{"compound": "N6Nb5", "space_group": "P63/mcm", "system": "+3% biaxial strain in (0001), no Poisson relaxation", "method": "DFT (r2SCAN)", "average distance from each atom to its closest neighbor [angstrom]": 2.180, "shortest N nearest-neighbour distance [angstrom]": 2.167, "first-shell N bond distance (max.) [angstrom]": 2.236}
{"compound": "GeO6Si2", "space_group": "C222", "method": "DFT-PBE", "first-shell Ge bond distance (max.) [angstrom]": 1.744}
{"compound": "Ge4SSeTe2", "space_group": "Pmm2", "method": "DFT-PBEsol", "remark": "doubtful: it includes the strain energy of another functional's geometry", "formation energy [eV/atom]": -0.1}
{"compound": "VS2", "space_group": "P-3m1", "system": "on the lattice of SnS2", "method": "PBE+D3(BJ)", "total magnetic moment per atom [Bohr magnetons per atom]": 0.3}
{"compound": "GaSb", "method": "DFT-PBEsol", "volume [Å^3/atom]": 29}
{"compound": "CuS", "space_group": "P42/mmc", "experimental value": "CuS (P63/mmc): volume = 16.97 Å³/atom (diffraction)", "method": "MACE-MPA-0 (machine-learned potential)", "volume [Å^3/atom]": 18}
{"compound": "CGeSn2", "space_group": "Pm", "method": "PET-OMat-S (machine-learned potential)", "K0 [GPa]": 39}
{"compound": "WMo3S8", "space_group": "P-6m2", "system": "-1% biaxial strain in the (0001) plane", "method": "HSE06@PBE", "theoretical minimum vertical band gap [eV]": 2.399}
{"compound": "SnPbSSe", "space_group": "R3m", "method": "DFT-PBEsol", "wavenumber of the lowest-lying optical phonon at the Brillouin zone centre (negative if imaginary) [cm-1]": 41.95}
{"compound": "B2 PtAl", "space_group": "Pm-3m", "experimental value": "PtAl (P213): formation enthalpy = -199.9 kJ/mol (quoted from the de Boer and Pretorius compilations)", "method": "DFT-PBEsol", "formation energy [eV/atom]": -0.9}
{"compound": "Bi2NiRu", "space_group": "P-3m1", "system": "+1.6% biaxial strain in (0001), no Poisson relaxation", "method": "DFT-PBE", "average distance from each atom to its closest neighbor [angstrom]": 2.773, "shortest Ru nearest-neighbour distance [angstrom]": 2.750, "first-shell Ru bond distance (max.) [angstrom]": 2.805}
{"compound": "ordered Ga0.2Al0.8P", "space_group": "Imm2", "method": "DFT-PBEsol", "K0 [GPa]": 86}